Simulation summary

According to a photovoltaic cell's simulation (drift-diffusion, with HSE06's gap and AMSET on r²SCAN's bands), ordered CdTe$_{0.8}$Se$_{0.2}$ (P3m1, No. 156) has a η$_{PV}$ (450 nm laser illumination) of 15.5 %, a PV cell fill factor under monochromatic laser light at 450 nm of 76 %, a short-circuit current per unit incident power under 450 nm laser illumination of 355 mA/W and a Voc (450 nm laser) of 0.58 V.

At the r2SCAN level, MgNi$_{6}$As$_{4}$ (magnesium nickel arsenide) (P$\bar{6}$m2, No. 187) shows a rigidity modulus of 38 GPa and an E of 104 GPa.

At the HSE06 level, Al5O7(OH) (P63mc) shows a calculated energy gap of 7.0 eV.

At the r2SCAN level, CdCu$_{2}$SSe$_{3}$Sn (Cm, No. 8) shows a rigidity modulus of 23 GPa and an E of 61 GPa.

According to r2SCAN, Li2ThN2 (P-3m1) has a calculated energy gap of 2.6 eV.

According to r2SCAN, Ti$_{3}$V$_{2}$Ge$_{3}$ (titanium vanadium germanide) (P6$_{3}$/mcm, No. 193) has an atomic volume of 15 A^3/atom.

According to r2SCAN, Sr(OH)F (Pmn21) has a total magnetic moment per atom of 0.0 μ_B/atom.

At the the RPA on formation and cohesion (on r²SCAN's orbitals) level, Ca$_{7}$Ge$_{3}$N$_{2}$ (Cmmm, No. 65) shows a RPA cohesive energy of 3.40 eV per atom and a formation energy E$_{f}$ at the RPA level of -0.73 eV per atom.

At the r²SCAN+rVV10 level, Li$_{4}$BaSb$_{2}$ (lithium barium antimonide) (R$\bar{3}$m, No. 166) shows a ρ of 3.95 g/cm^3, a formation energy ΔE$_{cp}$ relative to the most competing phases of -13 meV/atom and a cohesive energy E$_{c}$ of 2.96 eV per atom.

At the r2SCAN level, BaMn$_{2}$Ru$_{4}$O$_{11}$ (barium manganese ruthenium oxide) (C2/c, No. 15) shows a formation energy from the elements of -1.6 eV per atom.

At the G0W0 with the Wannier-Mott model (from r²SCAN) level, MgBeSe$_{2}$ (magnesium beryllium selenide) (I$\bar{4}$2d, No. 122) (remark: with the binding by the Wannier-Mott model) shows a calculated optical energy gap from BSE on top of G0W0 of 4.42 eV and a lowest direct exciton energy (G0W0+BSE) of 4.42 eV.

At the HSE06 level, C5A3 (C5A3) shows a calculated energy gap of 6.0 eV.

According to r2SCAN, As$_{2}$Ba$_{2}$Ge (P2$_{1}$/c, No. 14) has a rigidity modulus of 23 GPa and an E of 57 GPa.

According to HSE06, Rb2CeO3 (C2/m) has a calculated minimum direct energy gap of 4.16 eV, a ρ of 5.22 g/cm^3 and a formation energy ΔE$_{cp}$ relative to the most competing phases of -51 meV/atom. In experiments on Rb2CeO3 (high-temperature, α-NaFeO2 type, R-3m), the density is 4.94 g/cm³ (powder).

At the r²SCAN+rVV10 level, Pb$_{7}$SnTe$_{8}$ (lead tin telluride) (Fm$\bar{3}$m, No. 225) shows a rigidity modulus of 28 GPa and an E of 70 GPa.

According to r2SCAN, inverse Heusler Mn2RuSi (F-43m) has a ρ of 8.14 g/cm^3, a formation energy ΔE$_{cp}$ relative to the most competing phases of 52 meV/atom, a cohesive energy E$_{c}$ of 4.72 eV per atom and a N(E$_{F}$) of 0.37 per eV per atom.

According to the RPA on formation and cohesion (on r²SCAN's orbitals), Ir$_{3}$Si$_{2}$ (iridium silicide) (P$\bar{3}$m1, No. 164) has a RPA cohesive energy of 6.71 eV per atom and a formation energy E$_{f}$ at the RPA level of -0.58 eV per atom.

According to r2SCAN, AgCu$_{2}$PSe$_{4}$ (I$\bar{4}$2m, No. 121) has an electronic dielectric permittivity ε$_{el}$ (r2SCAN meta-GGA) of 11.53.

At the HSE06 level, Y$_{3}$GaO$_{6}$ (yttrium gallium oxide) (Cmc2$_{1}$, No. 36) shows a calculated minimum direct energy gap of 5.57 eV. When Y3GaO6 (Cmc21) is measured, the band gap is 5.49 eV (powder, UV-visible absorption).

According to r²SCAN+U+rVV10, σ-Ni2P2O7 (P21/c) has a ρ of 4.27 g/cm^3 and a formation energy ΔE$_{cp}$ relative to the most competing phases of -20 meV/atom. When Ni2P2O7 (β, C2/m) is measured, the density is 4.1698 g/cm³ (single crystal, 853 K, X-ray density, high-temperature Weissenberg X-ray).

According to r²SCAN+U, NiGeO3 (R-3) has a formation energy from the elements of -1.7 eV per atom.

At the r²SCAN+rVV10 level, Tl$_{2}$BaTe$_{2}$ (thallium barium telluride) (P$\bar{3}$m1, No. 164) shows a bulk modulus of 21 GPa.

According to r2SCAN, a (130) slab of Ca$_{2}$ZrO$_{4}$ (calcium zirconium oxide) (Pbam, No. 55) has a surface formation energy of 1.3 J m⁻².

At the r2SCAN level, Ta$_{4}$BeB$_{3}$ (tantalum beryllium boride) (Pmm2, No. 25) shows a B-p PDOS at E$_{F}$ of 0.0148 per eV per atom of any kind.

According to HSE06, In$_{2}$S$_{3}$Si (P$\bar{1}$, No. 2) has a calculated energy gap of 2.2 eV.

According to r2SCAN, NaYBeF6 (P21/m) has an atomic volume of 12 A^3/atom.

According to HSE06, Na2Se2 (P63/mmc) has a total magnetic moment per atom of 0.0 μ_B/atom.

According to r2SCAN, Th3AsN3 (R3m) has a calculated energy gap of 1.2 eV.

At the r²SCAN+U level, Al$_{2}$V$_{2}$O$_{7}$ (aluminum vanadium oxide) (C2/c, No. 15) shows a formation energy from the elements of -2.8 eV per atom.

According to r²SCAN+U, NbV$_{3}$O$_{8}$ (niobium vanadium oxide) (P2/m, No. 10) (remark: the magnetic order is undecided) has a max. atomic moment of 1.41 μB, a J$_{s}$ of 0.37 T and a lowest energy among non-FM spin configurations, referenced to FM of 0.0 meV per magnetic atom.

According to HSE06, Cd$_{3}$In$_{2}$Se$_{6}$ (cadmium indium selenide) (R3, No. 146) has a calculated minimum direct energy gap of 1.67 eV.

At the r2SCAN level, FeCo$_{3}$Al$_{2}$ intermetallic (P4/mmm, No. 123) shows a rigidity modulus of 124 GPa and an E of 306 GPa.